Computed values

crystal; space group; system; measured; method; remark; result
O₆Ru₃Sr(001) surface; C2/m; -; -; r²SCAN; -; surface energy 0.85 J/m2
Cu₂La₄Te₃(103̄) surface; C2/m; -; -; r²SCAN; -; surface energy 0.59 J/m2
Gd₂I₂KNO; Cmme; -; -; r²SCAN+rVV10; -; "density 5.83 g/cm³; cohesive energy 5.06 eV/atom"
KTe₄Y₃; R3̄m; -; -; r²SCAN+rVV10; -; volume 31.8 Å³/atom
B₆Ba₂CaO₁₂; R3̄; -; optical gap = 6.97 eV (single crystal, UV transmission cutoff); DD-RSH-CAM; -; computed band gap by DD-RSH-CAM 9.21 eV
copper bismuth oxide; P4₂/mbc; -; Bi2CuO4 (P4/ncc): volume = 14.96 Å³/atom (30 K, diffraction); r²SCAN; -; volume 16.8 Å³/atom
Zr2TlC; P63/mmc; (10-11) surface; -; r²SCAN; -; surface energy 1.83 J/m2
Si6C6H7; Cc; neutral Si vacancy, Si-rich; -; r²SCAN; -; formation energy 0.06 eV
TiNbCoNiSi2; Pmn21; -; -; r²SCAN; -; "shear modulus 126 GPa; Young's modulus 315 GPa"
Ni2VPb; Pmmn; -; -; r²SCAN; -; "density 9.20 g/cm³; cohesive energy 4.14 eV/atom; states at Fermi level 0.587 per eV per atom"
Ba₁₄GdKO₄₀Sc₁₆; Pm; -; -; a learned potential, on a structure that the potential relaxed and DFT didn't; -; "volume by a learned potential, on a structure that it relaxed and DFT didn't 15.27 Å³ per atom; formation energy by a learned potential, on a structure that it relaxed and DFT didn't -3.501 eV per atom; energy above rivals by a learned potential, on a structure that it relaxed and DFT didn't 54 meV per atom"
Co2Ni2Ga3; R3; -; -; r²SCAN; -; "density 8.95 g/cm³; energy above competing phases 50 meV/atom; cohesive energy 4.15 eV/atom; states at Fermi level 0.39 per eV per atom"
GeMoO₄; P2₁2₁2; -; -; r²SCAN+U; -; "shear modulus 117 GPa; Young's modulus 303 GPa"
BaBeF₄O₂Si; P1̄; O vacancy (V_O); -; the study of a defect (r²SCAN, against HSE06's band edges); -; defect's formation energy in mid-gap, under the growth that favours it -2.03 eV
Cs₄Se₃Zn(001) surface; Pnma; -; -; r²SCAN+rVV10; -; surface energy 0.28 J/m2
BeMg₃Pt₅(112̄1) surface; P6̄2m; -; -; r²SCAN; -; surface energy 1.58 J/m2
Bi3AsSe3; P21/m; -; -; HSEsol; -; formation energy -0.24 eV/atom
MgPTe₃; R3̄; -; -; r²SCAN+rVV10; -; "shear modulus 16 GPa; Young's modulus 40 GPa"
Ac₄BaP₄S; I4/m; -; -; r²SCAN; -; "density 6.28 g/cm³; energy above competing phases 35 meV/atom; cohesive energy 5.11 eV/atom"
Al₂MgNb; P4/mmm; -; -; PBEsol; -; "density 4.29 g/cm³; energy above competing phases 149 meV/atom; states at Fermi level 0.47 per eV per atom"
CaSO4; I41/a; -; CaSO4 (Cmcm): volume = 12.73 Å³/atom (diffraction); r²SCAN; -; volume 11.4 Å³/atom
IrNiO₄; Cmmm; -; -; r²SCAN; -; "density 8.59 g/cm³; energy above competing phases 3 meV/atom; cohesive energy 4.82 eV/atom; states at Fermi level 0.26 per eV per atom"
N₇Nb₈O₉; Pmm2; -; -; r²SCAN; -; volume 13.0 Å³/atom
N₁₁Na₂Nb₄Ti₄V; R3̄m; -; -; r²SCAN; the magnetic order is undecided; "largest atomic moment 1.45 μB; magnetisation 0.00 T; size of the spin polarisation at Fermi level 0.00 %"